PET-OMAD-S (machine-learned potential) gives Pd2Si (P63/mmc) (at 5 GPa) a mean atomic volume of 13.5 Å³/atom. As measured, Pd2Si (P-62m) at ambient pressure has a volume of 13.94 Å³/atom (diffraction).

rMS-RPBEl gives tetragonal GdCr2Ge2 (I4/mmm, no. 139) a mean atomic volume of 18.1 Å³/atom.